DFT results

According to vdW-DF3-opt2, GdAg₂ (I4/mmm) has a lattice constant a of 3.734 Å and a lattice constant c of 9.279 Å. Experimentally, it has a = 3.728, c = 9.296 Å (MoSi2 type, X-ray diffraction).

According to optB88-vdW, scandium orthoaluminate perovskite (Pnma) has a lattice constant a of 5.247 Å, a lattice constant b of 7.258 Å and a lattice constant c of 4.951 Å. As measured, it has a = 5.232, b = 7.204, c = 4.937 Å (diffraction, on the paper's own axes).

At the BEEF-vdW level, 1T-chromium ditelluride shows a volume of 27.3 Å³/atom.

According to r2SCAN0, Tl3CuNb2Se12 (P21/c) has a formation energy of -0.60 eV/atom.